Computed values

Compound, Space group, Case, expt., Method, Remark, Result
CeCsO2, No. 123, +2% axial strain in the [001] direction, -, PET-OMat-S (machine-learned potential), -, cell volume per atom 24 A^3/atom
CuRu, No. 156, -, -, MACE-MPA-0 (machine-learned potential), without LO-TO splitting, highest Γ-point phonon frequency 236 1/cm
BiAlSc2O6, No. 146, "ordering with R3 symmetry, 25% of pairs unlike", -, DFT (PBEsol), -, total energy with respect to the R3 configuration with 100% unlike-atom pairs -35.88 meV/atom
half-Heusler NiTiGe, No. 216, -, -, rSCAN, -, min. optical phonon freq. at Γ (imag. as negative) 246.1 1/cm
ordered Mg0.5Cd0.5HfO3, No. 146, -, -, GLLB-SC, -, computed minimum direct energy gap 6.334 eV
Cd2OTe, No. 156, -, -, MACE-MPA-0 (machine-learned potential), -, cell volume per atom 25 A^3/atom
Mg14GaSb, P-6m2, -, -, DFT (PBE), -, theoretical density 2.457 g/cc; average of the 12 shortest interatomic distances from the Ga site 3.146 Å
HgAgAsS3, No. 9, "biaxial ε∥ = +0.8%, (010) plane", unstrained HgAgAsS3 (Cc): volume = 21.86 Å³/atom (diffraction), r2SCAN meta-GGA, -, cell volume per atom 23 A^3/atom
WTa3C4, No. 12, "biaxial ε∥ = -3%, (001) plane", -, DFT (PBE), -, distance from C to its farthest first-shell neighbor 2.289 Å; out-of-plane strain normal to (001) 2.042 %
PbInSe, No. 166, -, -, DFT-LDA, doubtful: it relaxed to a cell whose proportions differ from the given one's by over 8%, heat of formation -0.2 eV per atom
ordered Ga0.5Al0.5Ni, No. 225, -, -, DFT (PBEsol), -, theoretical density 7.554 g/cc; nearest-neighbor distance averaged over all atoms 2.482 Å; unit-cell parameter a 5.731 Å; average of the 8 shortest interatomic distances from the Ga site 2.482 Å
ordered ZnSn0.5Ge0.5N2, No. 7, +1.5% axial strain in the [001] direction, -, HSE06@PBE, -, computed band gap 1.9 eV
Ru3PbO8, No. 12, "uniaxial [001] strain of -3%, laterally clamped", -, DFT (PBEsol), -, computed band gap 0.0 eV
PtIrGeSi, No. 6, "biaxial ε∥ = -1.5%, (001) plane", -, PET-OMAD-S (machine-learned potential), -, cell volume per atom 15 A^3/atom
GeSiN2O, No. 8, -, -, DFT (PBEsol), -, cell volume per atom 13 A^3/atom
ordered IrPdSi1.5Ge0.5, No. 6, -, -, PBEsol+SOC, -, computed band gap 0.0 eV
RhCoLiF6, No. 102, -, -, PBE+U, -, heat of formation -2.4 eV per atom
Ga2CS, No. 160, +2% axial strain in the [0001] direction, -, DFT (PBEsol), -, total energy per atom referenced to zero strain 2.401 meV/atom; axial stress under uniaxial loading (tensile positive) 2.460 GPa
β-tin nitride, -, -, "Sn3N4 (γ, spinel, Fd-3m): shear modulus = 64 GPa (nanoindentation)", PBE+D3(BJ), -, Voigt–Reuss–Hill shear modulus 28.72 GPa; Young's modulus E in the Hill approximation 79.04 GPa; elastic stiffness c11 133.7 GPa; elastic stiffness c12 110.1 GPa; elastic stiffness c13 57.57 GPa; elastic stiffness c33 245.7 GPa
WMo3S8, Cm, "+1.5% uniaxial strain along [001], other dimensions held", -, HSE03, -, computed minimum direct energy gap 1.827 eV
TaK2SbO6, No. 123, -, -, HSE03, -, computed minimum direct energy gap 2.753 eV
Ti2PbSrS6, No. 123, pressure: 3 GPa, -, AM05, -, mean density of states in a window of roughly ±0.2 eV centred on EF 0.299 states/eV per atom
ordered GaTe0.5Se0.5, -, 2D sheet, -, vdW-DF-cx, doubtful, electron affinity χ 4.1 eV
MnHfC, No. 119, keeping the NbMnC lattice, -, DFT (PBEsol), -, mean density of states in a window of roughly ±0.2 eV centred on EF 0.810 states/eV per atom